crystal	symmetry	case	method	remark	result	lab value
GeSiC2	P-4m2	+1% uniaxial strain along [001], other dimensions held	vdW-DF-cx	-	calculated smallest direct gap 1.869 eV	-
MgO	-	at a pressure of 4.5 GPa	B3LYP	-	calculated band gap 7.23 eV	MgO (rocksalt, Fm-3m) at ambient pressure: band gap 7.77 eV (300 K)
hexagonal La2O3	P-3m1	under biaxial strain of -2.4% in the (0001) plane	DFT (PBEsol)	-	strain normal to the (0001) plane 3.076 %	-
AlB2-type VB2	P6/mmm	-	vdW-DF-cx	-	density of states within about 0.2 eV of the Fermi level 0.402 states/eV per atom; mean Fermi velocity 4.864 10⁵ m/s; Drude plasma energy (mean over directions) 6.011 eV; Drude plasma energy (in the basal plane) 5.727 eV; Drude plasma energy (along c) 6.541 eV; resistivity times mean free path, ρλ (mean over directions) 7.234 10⁻¹⁶ Ω m²	-
TiPt2Al	P4mm	-	PET-OMAD-S (machine-learned potential)	-	formation energy -0.83 eV per atom	-
2H-SnS2	P-3m1	-2% biaxial strain in the (0001) plane	PBE+D3	-	volume 22.8 Å³ per atom	-
GaN	-	under biaxial strain of -2.25% in the (0001) plane	PBEsol on HSE06 bands + spin-orbit coupling	-	electron mobility at 300 K (mean over directions) 1544 cm²/(V s); electron mobility at 300 K (in the strained plane, on average) 1513 cm²/(V s); electron mobility at 300 K (normal to the strained plane) 1606 cm²/(V s); hole mobility at 300 K (mean over directions) 74.63 cm²/(V s); hole mobility at 300 K (in the strained plane, on average) 87.00 cm²/(V s); hole mobility at 300 K (normal to the strained plane) 49.90 cm²/(V s)	unstrained GaN (wurtzite, P63mc): electron mobility 1200 cm²/(V s), hole mobility 30 cm²/(V s) (highest value)
NaCl-type CaSe	-	under uniaxial strain of +0.75% in the [001] direction	DFT (PBEsol)	doubtful	mean electron effective mass 0.37 electron masses	-
Al3AsSb2	P3m1	-	PET-OMAD-S (machine-learned potential)	-	lowest optical phonon at the zone centre (negative if imaginary) 44.66 cm⁻¹; mean lattice thermal conductivity at 300 K 27.03 W/(m K); lattice thermal conductivity across the c axis at 300 K 28.52 W/(m K); lattice thermal conductivity along the c axis at 300 K 24.06 W/(m K); mean lattice thermal conductivity at 300 K with a single isotope of each element 27.42 W/(m K)	-
AlIn2N4Sc	Cmmm	-	DFT (PBEsol)	-	lattice constant a 6.331 Å; lattice constant b 8.948 Å; lattice constant c 3.182 Å; density 6.588 g/cm³; mean distance to the nearest neighbour 2.183 Å	-
AlAsIn2P2	I-4m2	-	GFN1-xTB (tight binding)	-	bulk modulus 66 GPa	-
FeB-type SiZr	-	-	DFT (PBEsol)	-	bulk modulus 152 GPa	-
ordered GaP0.75As0.25	P-4m2	-	DFT (PBEsol)	-	volume 20.7 Å³ per atom	-
rock-salt CaTe	Fm-3m	-	HSEsol	-	calculated band gap 2.17 eV	optical gap 4.1 eV
NbRh	P4/mmm	-	DFT (PBEsol)	-	density 10.60 g/cm³; mean distance to the nearest neighbour 2.769 Å; lattice constant a 2.831 Å; lattice constant c 3.825 Å; mean distance from the Rh site to its 12 nearest neighbours 2.790 Å	a = 2.842, c = 3.809 Å (diffraction)
L11 CuNi	-	-	optB88-vdW	-	mean Fermi velocity 3.447 10⁵ m/s	-
rock-salt IK	-	-	RPBE	-	volume 50.3 Å³ per atom	volume 44.09 Å³/atom (diffraction)
B4SbP3	P-43m	-	DFT (PBEsol)	-	volume 13.0 Å³ per atom	-
B2 ZrRu	Pm-3m	at 6 GPa	DFT (PBEsol)	-	density of states within about 0.2 eV of the Fermi level 0.302 states/eV per atom; mean Fermi velocity 7.259 10⁵ m/s; Drude plasma energy (mean over directions) 5.198 eV; resistivity times mean free path, ρλ (mean over directions) 14.65 10⁻¹⁶ Ω m²	-
δ′-NNb	P63/mmc	under biaxial strain of +2% in the (0001) plane	DFT (PBE)	without LO-TO splitting	highest zone-center phonon frequency 623 cm⁻¹	-
Al2GaInN4	I-42m	-	DFT (PBEsol)	-	density 5.182 g/cm³; mean distance to the nearest neighbour 1.944 Å; lattice constant a 4.568 Å; lattice constant c 9.046 Å; mean distance from the N site to its 4 nearest neighbours 1.976 Å	-
6H-CSi	-	under uniaxial strain of +0.8% in the [0001] direction	PET-OMAD-S (machine-learned potential)	-	mean lattice thermal conductivity at 300 K 343.4 W/(m K); lattice thermal conductivity across the c axis at 300 K 386.4 W/(m K); lattice thermal conductivity along the c axis at 300 K 257.4 W/(m K); mean lattice thermal conductivity at 300 K with a single isotope of each element 386.5 W/(m K)	CSi (6H, P63mc): thermal conductivity 4.9 W/(cm K) (single crystal, in the basal plane, 300 K, n-type, N impurity 1e17 per cm3, longitudinal heat flow); unstrained CSi (6H, P63mc): thermal conductivity 4.9 W/(cm K) (300 K), thermal conductivity 273 W/(m K) (single crystal, along c, 300 K, semi-insulating)
half-Heusler NiSiTi	-	at a pressure of 5 GPa	DFT (PBEsol)	-	lattice constant a 5.465 Å; density 5.480 g/cm³; mean distance to the nearest neighbour 2.366 Å; shortest distance from Ti to its first shell of neighbours 2.366 Å; longest distance from Ti to its first shell of neighbours 2.366 Å; change in volume -2.715 %	-
NiTi2	P-3m1	-	r2SCAN meta-GGA	-	volume 14.8 Å³ per atom	NiTi2 (Fd-3m): volume 15.11 Å³/atom (diffraction)
KLiTe	P4/nmm	under uniaxial strain of +2% in the [001] direction	PET-OMat-S (machine-learned potential)	-	energy relative to the unstrained cell 0.868 meV/atom; uniaxial stress, positive in tension 0.444 GPa	-
InNaSe2	R-3m	-	DFT (PBEsol)	-	calculated band gap 1.01 eV	-
AlBN2	R3m	+1.5% biaxial strain in the (0001) plane	DFT (PBEsol)	-	volume 8.4 Å³ per atom	-
hexagonal B2Mg	-	-	DFT (PBEsol)	-	formation energy -0.13 eV per atom	formation enthalpy -0.192 eV/atom (298 K)
NaCl-type BaTe	-	-	PET-OMat-S+D3(BJ) (machine-learned potential)	-	volume 42.8 Å³ per atom	volume 42.62 Å³/atom (diffraction)
NaP3	R-3m	-	DFT-LDA	-	calculated smallest direct gap 0.403 eV	-
Al2As2InN	I-4m2	-	DFT (PBEsol)	-	volume 19.0 Å³ per atom	-
full-Heusler Fe2SnTi	-	-	r2SCAN meta-GGA	-	calculated band gap 0.36 eV	-